Simulation summary

With r2SCAN, we obtain for Mo$_{3}$C$_{2}$P (space group R32) a bulk modulus B$_{0}$ of 295 GPa.

With rigid-ion Morse (force field), we obtain for Sr2ZnO3 (space group Immm) a bulk modulus B$_{0}$ of 86 GPa.

With SevenNet-0 (machine-learned potential), we obtain for BaPt$_{2}$Al$_{2}$ (space group I4/mmm) a bulk modulus B$_{0}$ of 73 GPa.

With PET-OMAD-S (machine-learned potential), we obtain for MgSe (magnesium selenide) (space group Pmmn) a bulk modulus B$_{0}$ of 31 GPa. Measurements on MgSe (Fm-3m) find a bulk modulus of 62.8 GPa (powder, energy-dispersive X-ray diffraction under pressure).

Calculations on LiYAl4 (space group P-3m1) with PBEsol yield a bulk modulus B$_{0}$ of 65 GPa.

With SevenNet-l3i5 (machine-learned potential), we obtain for Sr$_{2}$Bi$_{2}$O$_{2}$Te$_{3}$ (space group C2/m) a bulk modulus B$_{0}$ of 25 GPa.

Calculations on TiZr2S6 (space group C2/m) with HSE06+D3(BJ) yield a bulk modulus B$_{0}$ of 47 GPa.

Calculations on InGa$_{2}$N$_{2}$Sb (space group Cm) with MACE-MPA-0 (machine-learned potential) yield a bulk modulus B$_{0}$ of 43 GPa.

With r2SCAN, we obtain for Nb$_{10}$AgAu (space group C2/m) a bulk modulus B$_{0}$ of 179 GPa.

With PET-MAD-S 1.6 (machine-learned potential), we obtain for V$_{5}$Ga (space group Cmmm) a bulk modulus B$_{0}$ of 161 GPa.

With rVV10, we obtain for ZnCdAl2I8 (space group P1) a bulk modulus B$_{0}$ of 13 GPa.

Calculations on CuAgAl$_{2}$O$_{4}$ (space group P$\bar{3}$m1) (2/2 SL) with PET-OMat-S (machine-learned potential) yield a bulk modulus B$_{0}$ of 155 GPa.

Calculations on AlGaSe$_{3}$ (space group Cc) with SevenNet-l3i5 (machine-learned potential) yield a bulk modulus B$_{0}$ of 23 GPa.

With rVV10, we obtain for HfZrPtSe$_{3}$STe$_{2}$ (space group Cm) a bulk modulus B$_{0}$ of 34 GPa.

With PBEsol, we obtain for ordered Mg$_{0.5}$Hg$_{0.5}$S (space group R3m) a bulk modulus B$_{0}$ of 59 GPa.

With PBEsol, we obtain for BaIn2S2Se2 (space group Cccm) a bulk modulus B$_{0}$ of 31 GPa.

With PBEsol, we obtain for Li$_{2}$BeSiTe$_{4}$ (space group I$\bar{4}$) a bulk modulus B$_{0}$ of 33 GPa.

Calculations on WRh$_{2}$Al$_{3}$ (space group P4/mmm) with PBEsol yield a bulk modulus B$_{0}$ of 208 GPa.

With PET-OMat-S (machine-learned potential), we obtain for ordered Ga$_{0.75}$Al$_{0.25}$As$_{0.25}$Sb$_{0.75}$ (space group Pmm2) a bulk modulus B$_{0}$ of 49 GPa.

With SevenNet-0 (machine-learned potential), we obtain for MgYScNi$_{2}$ (space group I$\bar{4}$m2) a bulk modulus B$_{0}$ of 82 GPa.

Calculations on MnPd8 (space group I4/mmm) with PBEsol yield a bulk modulus B$_{0}$ of 192 GPa.

With PBEsol, we obtain for Mg$_{3}$InN$_{3}$ (space group P4/mmm) a bulk modulus B$_{0}$ of 106 GPa.

Calculations on CaSc$_{2}$O$_{4}$ (calcium scandate) (space group Cmcm) with PET-OMAD-S (machine-learned potential) yield a bulk modulus B$_{0}$ of 152 GPa.

Calculations on Ti3Mo2Co (space group P4/mmm) with EAM (force field) yield a bulk modulus B$_{0}$ of 154 GPa.

Calculations on Mg$_{2}$CdSnTe$_{4}$ (space group P2/m) with SevenNet-0 (machine-learned potential) yield a bulk modulus B$_{0}$ of 47 GPa.

Calculations on ordered In$_{0.2}$Ga$_{0.8}$As (space group Imm2) with PET-MAD-S 1.6 (machine-learned potential) yield a bulk modulus B$_{0}$ of 60 GPa.

With PBEsol, we obtain for Al$_{3}$N$_{2}$P (space group P3m1) a bulk modulus B$_{0}$ of 130 GPa.

Calculations on Mg8Cu2AlZn (space group P422) with HSE06 yield a bulk modulus B$_{0}$ of 51 GPa.

With PBEsol, we obtain for MgZnSc4O8 (space group R3m) a bulk modulus B$_{0}$ of 161 GPa.

Calculations on B4TiY (space group Immm) with SevenNet-0 (machine-learned potential) yield a bulk modulus B$_{0}$ of 185 GPa.

Calculations on ZnTiO3 (space group Cmc21) with PET-MAD-S 1.6 (machine-learned potential) yield a bulk modulus B$_{0}$ of 166 GPa.

With PET-OMat-S (machine-learned potential), we obtain for AgInGeTe3S (space group P1) a bulk modulus B$_{0}$ of 22 GPa.